DFT results

ordered Hf₀.₂₅Zr₀.₇₅S₂ [I4̄2m, #121], P = 1 GPa | HSE06@PBE | calculated bandgap energy: 2.03 eV
CGeSi₄ [Imm2, #44], under uniaxial strain of -3% in the [100] direction | WC | average DOS within approximately ±0.2 eV of the Fermi level: 0.140 states/eV per atom
YAgOS [I4̄m2, #119] | hybrid DFT (HSE06) | calculated bandgap energy: 0.95 eV
KGdIr2Se6 [P4/mmm] | PET-OMat-S (machine-learned potential) | average volume per atom: 23.8 Å^3/atom
LaRh3B2 [P6/mmm] | DFT (LDA) | average DOS within approximately ±0.2 eV of the Fermi level: 0.548 states/eV per atom
Pb2BiTaO6 [Amm2] | DFT (PBEsol) | lowest zone-centre optic mode frequency (negative when imaginary): 41.13 cm-1
Al₂NP [R3m, #160] | PBE+D3(BJ) | bulk modulus: 116 GPa
ordered Ta₀.₅Nb₀.₅C [C2/m, #12], ordered variant in C2/m | r2SCAN+SOC (remark: doubtful: it includes the strain energy of another functional's geometry) | energy relative to the Cm ordering: 0.358 meV atom⁻¹
BiSbS₃ [C2, #5], +2.4% isotropic strain within the (100) plane | hybrid DFT (HSE06) | calculated bandgap energy: 1.93 eV
Nd₂Co₁₂As₃P₄ [P6̄, #174] | DFT (PBE) | lattice parameter a: 9.187 Å | unit-cell edge length c: 3.744 Å
ordered Cd₀.₅Zn₀.₅Se [Pmc2₁, #26] | Stillinger-Weber (force field) | lowest zone-centre optic mode frequency (negative when imaginary): 69.29 cm-1
PbSe [Fm3̄m, #225], using the PbS cell parameters | DFT (PBE) (remark: without LO-TO splitting) | highest phonon wavenumber at q = 0 (without LO–TO splitting): 76 cm-1 [experiment: unstrained PbSe (Fm-3m): zone-centre TO phonon = 5.4 meV (far-infrared reflection)]
SrZrO₃ [P4mm, #99] | DFT (LDA) | calculated lowest direct bandgap: 3.512 eV
SnSi₂O₆ [C222, #21], +3% isotropic strain within the (001) plane | DFT (PBEsol) | calculated bandgap energy: 3.26 eV
CdMn₃Te₄ [P3̄m1, #164] | DFT (LDA) (remark: not the ground state) | net magnetization: 1.49 μB per atom
shandite-type Co₃Sn₂S₂, +1% isotropic strain within the (0001) plane | MACE-MPA-0 (machine-learned potential) | average volume per atom: 15.7 Å^3/atom [experiment: unstrained Co3Sn2S2 (R-3m): volume = 15.54 Å³/atom (diffraction)]
Co2NiCu2 [R3m], -1.5% biaxial strain in the (0001) plane | EAM (force field) | E(ε) − E(0): 5.478 meV atom⁻¹ | ⟨σ∥⟩ (tension positive): -5.360 GPa
rhombohedral BaTiO3 [R3m], +3% shear strain between [0001] and [11-20] | GW (G0W0 from LDA) | calculated bandgap energy: 4.14 eV [experiment: unstrained BaTiO3 (tetragonal, P4mm): band gap = 3.2 eV]
LiAgClBr [P4/mmm, #123], -2.4% isotropic strain within the (100) plane | PBE+D3 (remark: without LO-TO splitting) | highest phonon wavenumber at q = 0 (without LO–TO splitting): 178 cm-1
MoNbTi₂O₈ [C2/m, #12] | LDA+U | net magnetization: 0.21 μB per atom
ordered Ge₀.₆₂₅Si₀.₃₇₅ [P3m1, #156], +1.5% isotropic strain within the (0001) plane | PET-MAD-S 1.6 (machine-learned potential) | E(ε) − E(0): 5.062 meV atom⁻¹ | ⟨σ∥⟩ (tension positive): 2.436 GPa
ordered Sn₀.₅Si₀.₅O₂ [Imm2, #44], P = 7.5 GPa | DFT (LDA) | electron effective mass m*: 0.73 m₀
BaNCSCl [P21/m] | mBJ (remark: doubtful) | electron effective mass m*: 2.06 m₀
AuCuSn₈ [C222, #21] | DFT (PBEsol) | formation energy: -0.07 eV per atom